crystal	symmetry	case	method	remark	result	expt.
WVO4	Pmn21	(100) surface, 7.0 Å film	DFT-HSE06	-	ionization potential (IP) 4.66 eV	-
Ru4Cu3O12	Im-3, cubic	substitutional S on the O site (SO), 1 of 24 replaced	optPBE-vdW	doubtful: it includes the strain energy of another functional's geometry	substitution energy E_sub 2.57 eV	-
ordered AgGa0.5Al0.5O2	I-4, tetragonal	neutral vacant Ag site (VAg) (site 2 of 2), 32-site supercell, all Δμ = 0 relative to the elemental phases	DFT-r2SCAN	-	E_form 1.23 eV	-
Hf6ZrC3N4	C2/m	neutral C interstitial, 42-atom cell	DFT-r2SCAN	-	maximum atomic displacement in the host lattice 0.615 angstrom	-
Y3Zn2Al3	Cmcm	neutral Y vacancy (next to 5 Al, 6 Y and 4 Zn), 48-atom cell	DFT-HSE06	-	average DOS within approximately ±0.4 eV of the Fermi level 0.470 states/eV per atom	-
Ti5Cu2Ni	I4/mmm, tetragonal	-	r²SCAN+rVV10	-	atomic volume 14.4 A^3/atom	-
RhCo (110)	P4mm, tetragonal	t_film = 7.4 Å	DFT-PBEsol	-	net magnetization 1.11 μB/atom	-
Sr2AuAg3Al4	P-4m2, tetragonal	neutral Al on the Ag site (AlAg) (5-fold site), 30-site supercell, all Δμ = 0 relative to the elemental phases	DFT-r2SCAN	-	E_form -0.16 eV	-
TaWSe4	Pmma, orthorhombic	2D form, layer count 1	r²SCAN+rVV10	-	E_vac − EF 5.48 eV	-
ordered Sn0.4Ge0.2Si0.4	P1, triclinic	substitutional Sb on the Sn site (SbSn) (site 2 of 4), 1 of 12 replaced	r²SCAN+SOC	doubtful: it includes the strain energy of another functional's geometry	substitution energy E_sub 0.62 eV	-
SrNi3Si2	P6_3/mmc, hexagonal	neutral vacant Ni site (VNi) (7-fold site), 36-site supercell, all Δμ = 0 relative to the elemental phases	mBEEF	doubtful: it includes the strain energy of another functional's geometry	E_form 1.49 eV	-
Co2P2O7	P21/c	-	AM05	not the ground state	largest atomic spin magnetic moment 2.622 Bohr magnetons	-
Zr2Ti2C3 (001)	C2/m, monoclinic	t_film = 5.3 Å	HSEsol	-	calculated Eg 0.00 eV	-
gamma-silicon nitride	-	-	GW (G0W0@r²SCAN)	-	calculated Eg 5.11 eV	band gap = 4.85 eV (powder, soft X-ray emission and absorption)
ZnIn4Ga5	P1	Ge substituting for Ga (site 2 of 5), 1 in 15	DFT-HSE06	-	substitution energy E_sub 0.26 eV	-
SrRh2B2	Fddd, orthorhombic	substitutional O on the B site (OB), 1 of 12 replaced	DFT-PBEsol	-	substitution energy E_sub -0.36 eV	-
CaLaY2Ru	P4/mmm, tetragonal	-	DFT-r2SCAN	-	average DOS within approximately ±0.4 eV of the Fermi level 0.983 states/eV per atom	-
Ir2CoPt	P4mm, tetragonal	-	DFT-r2SCAN	-	average DOS within approximately ±0.4 eV of the Fermi level 1.003 states/eV per atom; DOS spin polarization near EF -17.11 %; largest atomic spin magnetic moment 1.924 Bohr magnetons	-
Rb2AcLaS4	P2/m, monoclinic	substitutional Cl on the S site (ClS) (next to 2 Ac, 1 La and 3 Rb), 1 of 16 replaced	DFT-r2SCAN	-	substitution energy E_sub 0.61 eV	-
K2HOBr (010)	P2_1/m, monoclinic	t_film = 8.4 Å	DFT (LDA)	-	ionization potential (IP) 5.22 eV	-
Pd3In	Pm-3m, cubic	substitutional Be on the Pd site (BePd), 1 of 24 replaced	DFT-PBEsol	-	average DOS within approximately ±0.4 eV of the Fermi level 0.606 states/eV per atom	-
ZrMo2ReS8	Pmm2, orthorhombic	substitutional Bi on the Mo site (BiMo) (site 2 of 2), 1 of 4 replaced	r²SCAN+D3(BJ)	-	average DOS within approximately ±0.4 eV of the Fermi level 0.366 states/eV per atom	-
cobalt(II) telluride	P4/nmm, tetragonal	-	rVV10	-	calculated Eg 0.00 eV	-
WMo2S4Te2	Cm	sheet, 1 layer	SOGGA	-	ionization potential (IP) 5.17 eV	-